In the lab, CuTi (P4/nmm) shows a = 3.11, c = 5.89 Å (γ, B11). In the lab, CuTi (amorphous) shows a density of 6.25 g/cm³.
Q: What does DFT (PBE) give for gamma-CuTi?
A: The lattice parameter a is 3.127 Å, the c lattice constant is 5.907 Å, the theoretical density is 6.404 g/cc and the avg. NN distance rNN is 2.606 Å.

Task: estimate the PBE+U result for MnBaCsO₃ [Cmce, no. 64].
Answer: lattice parameter a 6.110 Å, b-axis lattice constant 11.92 Å and c lattice constant 13.21 Å

Task: estimate the DFT-LDA result for MoLiPO₅ [Pnma, no. 62].
Answer: lattice parameter a 7.288 Å, b-axis lattice constant 6.506 Å, c lattice constant 7.258 Å, theoretical density 4.128 g/cc, avg. NN distance rNN 1.680 Å and shortest bond length from Mo to its first coordination sphere 1.885 Å

Q: What does DFT-LDA give for Ni₂PtRuGe₄ [Pm, no. 6] (biaxial ε∥ = +0.75%, (010) plane)?
A: The lattice parameter a is 5.634 Å, the b-axis lattice constant is 3.215 Å, the c lattice constant is 6.164 Å, the theoretical density is 10.47 g/cc, the avg. NN distance rNN is 2.374 Å and the shortest bond length from Pt to its first coordination sphere is 2.437 Å.

Task: estimate the DFT (PBEsol) result for ordered Mg₀.₅Zn₀.₅O [P4̄m2, no. 115] (under 8 GPa pressure).
Answer: lattice parameter a 3.208 Å, c lattice constant 4.364 Å, theoretical density 4.500 g/cc, avg. NN distance rNN 1.935 Å, shortest bond length from Mg to its first coordination sphere 1.931 Å and maximum first-shell Mg–neighbour separation r_max 1.931 Å

Q: What does PBE+D3(BJ) give for MoWZr₂S₈ [P3m1, no. 156]?
A: The lattice parameter a is 3.333 Å, the c lattice constant is 24.13 Å, the theoretical density is 5.140 g/cc, the avg. NN distance rNN is 2.484 Å, the shortest bond length from Zr to its first coordination sphere is 2.519 Å and the maximum first-shell Zr–neighbour separation r_max is 2.527 Å.

Q: What does DFT (PBEsol) give for ordered HgS₀.₅Te₀.₅ [P3m1, no. 156] (-2% [0001] uniaxial strain)?
A: The lattice parameter a is 4.410 Å, the c lattice constant is 7.060 Å, the theoretical density is 7.833 g/cc, the avg. NN distance rNN is 2.615 Å, the shortest bond length from Te to its first coordination sphere is 2.760 Å and the maximum first-shell Te–neighbour separation r_max is 2.800 Å.

Task: estimate the DFT (PBEsol) result for ordered Cd₀.₅Zn₀.₅Te [P3m1, no. 156] (-0.75% [112̄0] uniaxial strain).
Answer: lattice parameter a 4.412 Å, c lattice constant 7.313 Å, theoretical density 5.864 g/cc, avg. NN distance rNN 2.670 Å, shortest bond length from Te to its first coordination sphere 2.627 Å and maximum first-shell Te–neighbour separation r_max 2.789 Å

Q: What does DFT (PBEsol) give for Ni₂Ta₃Si [Fd3̄m, no. 227]?
A: The lattice parameter a is 11.07 Å, the theoretical density is 13.49 g/cc, the avg. NN distance rNN is 2.520 Å, the shortest bond length from Ni to its first coordination sphere is 2.391 Å and the maximum first-shell Ni–neighbour separation r_max is 2.716 Å.

Experiment gives unstrained InTe (tetragonal, I4/mcm) a density of 6.29 g/cm³.
Q: What does PBE+D3(BJ) give for InTe [R3m] (-1.2% biaxial strain in the (0001) plane)?
A: The lattice parameter a is 4.257 Å, the c lattice constant is 26.18 Å, the theoretical density is 5.878 g/cc, the avg. NN distance rNN is 2.807 Å, the shortest bond length from Te to its first coordination sphere is 2.838 Å and the maximum first-shell Te–neighbour separation r_max is 2.842 Å.

Q: What does DFT (PBEsol) give for NiPd₅Co₁₀ [Pm, no. 6] (-1% [001] uniaxial strain)?
A: The lattice parameter a is 4.453 Å, the b-axis lattice constant is 5.209 Å, the c lattice constant is 8.162 Å, the theoretical density is 10.35 g/cc, the avg. NN distance rNN is 2.451 Å and the shortest bond length from Pd to its first coordination sphere is 2.529 Å.

As measured, unstrained PbTiO3 (P4mm) has a density of 7.9 g/cm³ (single crystal). As measured, unstrained PbTiO3 (tetragonal perovskite, P4mm) has a = 3.895, c = 4.146 Å (298 K).
Task: estimate the DFT (PBEsol) result for macedonite (PTO) (+0.8% [110] uniaxial strain).
Answer: lattice parameter a 3.893 Å, c lattice constant 4.140 Å, theoretical density 8.022 g/cc, avg. NN distance rNN 2.004 Å, shortest bond length from Pb to its first coordination sphere 2.516 Å and maximum first-shell Pb–neighbour separation r_max 2.798 Å

Task: estimate the DFT (PBEsol) result for Mn₃Cd₂MgTe₆ [P4/mmm, no. 123] (under 2 GPa pressure).
Answer: lattice parameter a 4.059 Å, c lattice constant 17.39 Å, theoretical density 6.835 g/cc, avg. NN distance rNN 2.861 Å, shortest bond length from Cd to its first coordination sphere 2.871 Å and maximum first-shell Cd–neighbour separation r_max 2.954 Å

Task: estimate the DFT (PBE) result for Cu₈Pd₁₂V₃P₆ [Fm3̄m, no. 225].
Answer: lattice parameter a 11.90 Å

Task: estimate the DFT (PBE) result for Zr₂HfCo₆Si₆ [C2/m, no. 12] (+1.5% [100] uniaxial strain).
Answer: lattice parameter a 10.50 Å, b-axis lattice constant 3.721 Å, c lattice constant 11.20 Å, theoretical density 7.205 g/cc, avg. NN distance rNN 2.369 Å and shortest bond length from Si to its first coordination sphere 2.236 Å

Task: estimate the PBE+D3(BJ) result for Li₂PNbS₆ [R3, no. 146].
Answer: lattice parameter a 6.140 Å, c lattice constant 17.88 Å, theoretical density 2.816 g/cc, avg. NN distance rNN 2.173 Å, shortest bond length from Li to its first coordination sphere 2.394 Å and maximum first-shell Li–neighbour separation r_max 2.427 Å

Q: What does DFT (PBE) give for ordered Hf₀.₇₅Zr₀.₂₅N [C2/m, no. 12] (biaxial ε∥ = -1%, (010) plane)?
A: The lattice parameter a is 10.57 Å, the b-axis lattice constant is 3.236 Å, the c lattice constant is 5.523 Å, the theoretical density is 12.18 g/cc, the avg. NN distance rNN is 2.245 Å and the shortest bond length from N to its first coordination sphere is 2.233 Å.

Q: What does r2SCAN+D3(BJ) give for TaWS2Se2 [P3m1]?
A: The lattice parameter a is 3.310 Å, the c lattice constant is 12.62 Å, the theoretical density is 8.141 g/cc, the avg. NN distance rNN is 2.478 Å, the shortest bond length from W to its first coordination sphere is 2.427 Å and the maximum first-shell W–neighbour separation r_max is 2.540 Å.

Q: What does DFT (PBEsol) give for MoZr₃C₄ [C2/m, no. 12] (+3% [001] uniaxial strain)?
A: The lattice parameter a is 10.68 Å, the b-axis lattice constant is 3.216 Å, the c lattice constant is 5.763 Å, the theoretical density is 7.135 g/cc, the avg. NN distance rNN is 2.263 Å and the shortest bond length from C to its first coordination sphere is 2.230 Å.

In experiments on LaSb2 (Cmce), a = 6.32, b = 6.17, c = 18.57 Å (powder, 300 K, X-ray diffraction, on the paper's own axes).
Q: What does DFT (PBEsol) give for lanthanum diantimonide (LaSb₂) [Cmce, no. 64] (biaxial ε∥ = +1.2%, (001) plane)?
A: The lattice parameter a is 6.399 Å, the b-axis lattice constant is 6.280 Å, the c lattice constant is 17.75 Å, the theoretical density is 7.121 g/cc, the avg. NN distance rNN is 3.072 Å and the shortest bond length from Sb to its first coordination sphere is 2.867 Å.

Q: What does DFT (PBEsol) give for ScAlN2 [P4/mmm]?
A: The lattice parameter a is 3.034 Å, the c lattice constant is 4.310 Å, the theoretical density is 4.182 g/cc and the avg. NN distance rNN is 2.146 Å.

Task: estimate the r2SCAN+D3(BJ) result for Ga6Al2TeSe7 [P3m1] (at 4 GPa).
Answer: lattice parameter a 3.715 Å, c lattice constant 30.77 Å, theoretical density 5.206 g/cc, avg. NN distance rNN 2.426 Å, shortest bond length from Se to its first coordination sphere 2.415 Å and maximum first-shell Se–neighbour separation r_max 2.441 Å

Task: estimate the PBE+U result for TiMn₅La₃O₁₄ [P321, no. 150].
Answer: lattice parameter a 8.278 Å and c lattice constant 5.365 Å

Task: estimate the DFT (PBE) result for Fe₄ZrSr [F4̄3m, no. 216].
Answer: lattice parameter a 7.310 Å, theoretical density 6.839 g/cc, avg. NN distance rNN 2.725 Å, shortest bond length from Sr to its first coordination sphere 3.032 Å and maximum first-shell Sr–neighbour separation r_max 3.165 Å

Experiment gives YNbO4 (C2/c) a density of 5.52 g/cm³.
Q: What does DFT (PBE) give for yttrium niobate (YNbO₄) [Cmmm, no. 65]?
A: The lattice parameter a is 6.946 Å, the b-axis lattice constant is 7.175 Å, the c lattice constant is 3.243 Å, the theoretical density is 5.051 g/cc, the avg. NN distance rNN is 2.034 Å and the shortest bond length from Y to its first coordination sphere is 2.224 Å.

Task: estimate the PBE+U result for Cu4MnFe3O8 [R-3m].
Answer: lattice parameter a 3.089 Å and c lattice constant 69.05 Å

Q: What does DFT (PBEsol) give for PtNi2GeSi2 [Pmm2] (at 4 GPa)?
A: The lattice parameter a is 3.186 Å, the b-axis lattice constant is 3.301 Å, the c lattice constant is 14.43 Å, the theoretical density is 9.658 g/cc, the avg. NN distance rNN is 2.309 Å and the shortest bond length from Si to its first coordination sphere is 2.235 Å.

Q: What does PBE+D3(BJ) give for Bi2SSeTe [R3m] (-1% biaxial strain in the (0001) plane)?
A: The lattice parameter a is 4.130 Å, the c lattice constant is 28.98 Å, the theoretical density is 7.641 g/cc, the avg. NN distance rNN is 2.940 Å, the shortest bond length from S to its first coordination sphere is 2.956 Å and the maximum first-shell S–neighbour separation r_max is 2.995 Å.

Q: What does DFT (PBE) give for Mo2RhNiAl4 [R-3m] (at 12 GPa)?
A: The lattice parameter a is 4.232 Å, the c lattice constant is 20.51 Å, the theoretical density is 7.226 g/cc, the avg. NN distance rNN is 2.540 Å, the shortest bond length from Rh to its first coordination sphere is 2.515 Å and the maximum first-shell Rh–neighbour separation r_max is 2.581 Å.

Q: What does DFT (PBEsol) give for YInGa2Al2P6 [Cm] (-2.4% biaxial strain in the (010) plane)?
A: The lattice parameter a is 14.55 Å, the b-axis lattice constant is 4.056 Å, the c lattice constant is 9.329 Å, the theoretical density is 3.672 g/cc, the avg. NN distance rNN is 2.368 Å and the shortest bond length from Al to its first coordination sphere is 2.308 Å.

Task: estimate the DFT (PBEsol) result for Ca2AgSn [Amm2] (-1.6% uniaxial strain along [001]).
Answer: lattice parameter a 4.837 Å, b-axis lattice constant 3.818 Å, c lattice constant 11.60 Å, theoretical density 4.755 g/cc, avg. NN distance rNN 3.069 Å and shortest bond length from Sn to its first coordination sphere 2.942 Å

Q: What does rev-vdW-DF2 give for NbMoTe4 [P-6m2] (+2.4% biaxial strain in the (0001) plane)?
A: The lattice parameter a is 3.690 Å, the c lattice constant is 13.63 Å, the theoretical density is 7.226 g/cc, the avg. NN distance rNN is 2.784 Å, the shortest bond length from Nb to its first coordination sphere is 2.807 Å and the maximum first-shell Nb–neighbour separation r_max is 2.807 Å.